{"compound": "AgInTe2", "space_group": "I-42d", "system": "-2.4% biaxial strain in the (100) plane", "method": "HSE06 hybrid DFT", "computed direct gap E_g,dir [eV]": 0.989, "E_strained − E_unstrained [meV atom⁻¹]": 5.452, "direction-averaged in-plane stress σ_ip (positive for tension) [GPa]": -1.077, "lab value": "unstrained AgInTe2 (I-42d): smallest direct gap 1.12 eV (300 K, absorption)"}
{"compound": "In₅PAs₄", "space_group": "I4̄", "method": "PBE0", "computed direct gap E_g,dir [eV]": 1.095}
{"compound": "Be₂HgCd₂Se₅", "space_group": "R3m", "system": "with the lattice vectors of Cd₂HgBe₂S₅", "method": "TPSS", "computed direct gap E_g,dir [eV]": 0.889}
{"compound": "TlYS₂", "space_group": "R3̄m", "method": "HISS", "computed direct gap E_g,dir [eV]": 3.607}
{"compound": "BiCa₄TeSBr", "space_group": "I4̄m2", "method": "rev-vdW-DF2", "computed direct gap E_g,dir [eV]": 1.249}
{"compound": "Ga₅As₄Sb", "space_group": "Imm2", "method": "MN15", "computed direct gap E_g,dir [eV]": 2.162}
{"compound": "AlSe", "space_group": "R3m", "method": "rev-vdW-DF2", "computed direct gap E_g,dir [eV]": 1.979}
{"compound": "clinosafflorite (CoAs₂)", "system": "+0.5% [010] uniaxial strain", "method": "r2SCAN meta-GGA", "computed direct gap E_g,dir [eV]": 0.304, "lab value": "unstrained CoAs2 (P21/c): band gap 0.35 eV (thermal gap, approximate)"}
{"compound": "CaMgPO4F", "space_group": "C2/c", "method": "optB88-vdW", "computed direct gap E_g,dir [eV]": 5.906}
{"compound": "Ga₇P₃As₃Sb", "space_group": "R3m", "method": "HSE06 hybrid DFT", "computed direct gap E_g,dir [eV]": 0.617}
{"compound": "BaHBrCl", "space_group": "Pm", "system": "-0.5% biaxial strain parallel to (001)", "method": "DFT-LDA", "computed direct gap E_g,dir [eV]": 4.807}
{"compound": "ZrBaF₆", "space_group": "Fm3̄m", "system": "with the lattice vectors of SrZrF₆", "method": "GW (G0W0 from r2SCAN)", "computed direct gap E_g,dir [eV]": 10.81}
{"compound": "Ga₂Ag₂SeSTe₂", "space_group": "C2", "system": "+1% biaxial strain parallel to (001)", "method": "PBE0+SOC", "computed direct gap E_g,dir [eV]": 1.853, "E_strained − E_unstrained [meV atom⁻¹]": 1.217, "direction-averaged in-plane stress σ_ip (positive for tension) [GPa]": 0.727}
{"compound": "InSc₂YN₄", "space_group": "Pmmm", "method": "HSE06 hybrid DFT", "computed direct gap E_g,dir [eV]": 1.815}
{"compound": "NaAg3TiSe4", "space_group": "P-43m", "method": "SCAN", "computed direct gap E_g,dir [eV]": 1.850}
{"compound": "CdHg2ZnTe4", "space_group": "P-4m2", "system": "+2% biaxial strain in the (110) plane", "method": "GW (G0W0 from HSE06)", "computed direct gap E_g,dir [eV]": 0.744}
{"compound": "Zn₂HgCdS₄", "space_group": "Cm", "system": "-1.5% [010] uniaxial strain", "method": "GW (G0W0 from HSE06)", "computed direct gap E_g,dir [eV]": 2.298}
{"compound": "Al₃GaAsSb₃", "space_group": "R3m", "system": "-3% [11̄00] uniaxial strain", "method": "PBEsol0", "computed direct gap E_g,dir [eV]": 1.385}
{"compound": "AgI", "space_group": "Cmme", "method": "SCAN0", "computed direct gap E_g,dir [eV]": 4.195, "lab value": "AgI (wurtzite, P63mc): band gap 2.8 eV (300 K)"}
{"compound": "HgMgO₂", "space_group": "R3̄m", "system": "+2% [11̄00] uniaxial strain", "method": "SCAN+rVV10", "computed direct gap E_g,dir [eV]": 2.619}
{"compound": "cubic TaKO₃", "system": "-1% [111] uniaxial strain", "method": "LDA (VWN)", "computed direct gap E_g,dir [eV]": 2.625, "lab value": "unstrained TaKO3 (Pm-3m): smallest direct gap 4.35 eV (single crystal, spectroscopic ellipsometry)"}
{"compound": "RhLiTe₂", "space_group": "R3̄m", "method": "HSE06 hybrid DFT", "computed direct gap E_g,dir [eV]": 1.382}
{"compound": "AlSiCN", "space_group": "P3m1", "system": "-1.6% [112̄0] uniaxial strain", "method": "DD-r2SCANH", "computed direct gap E_g,dir [eV]": 5.897}
{"compound": "Al₂Ga₂PSb₃", "space_group": "Cm", "method": "optB88-vdW", "computed direct gap E_g,dir [eV]": 0.375}
{"compound": "SnZr₂SSe₅", "space_group": "P3m1", "method": "HSE06+D3(BJ)", "computed direct gap E_g,dir [eV]": 1.587, "hole effective mass (harmonic mean over directions) [m_0]": 0.291}
{"compound": "BaClBr", "space_group": "R3̄m", "method": "HSE06 hybrid DFT", "computed direct gap E_g,dir [eV]": 6.310}
{"compound": "Al₇AsSb₆", "space_group": "R3m", "method": "HSE06 hybrid DFT", "computed direct gap E_g,dir [eV]": 1.068}
{"compound": "K2AgNbO4", "space_group": "I-4", "system": "on the lattice of K2NaNbO4", "method": "DFT-LDA", "computed direct gap E_g,dir [eV]": 2.698}
{"compound": "KNaSe", "space_group": "F4̄3m", "method": "sX-LDA", "computed direct gap E_g,dir [eV]": 2.422}
{"compound": "AlInScN₃", "space_group": "P3m1", "system": "+2% biaxial strain parallel to (0001)", "method": "GW (G0W0 from r2SCAN)", "computed direct gap E_g,dir [eV]": 3.364}
{"compound": "MgGePAs", "space_group": "I2₁2₁2₁", "method": "GGA-PBEsol", "computed direct gap E_g,dir [eV]": 1.159}
{"compound": "Al3InS6", "space_group": "Cm", "method": "SCAN+rVV10", "computed direct gap E_g,dir [eV]": 2.806}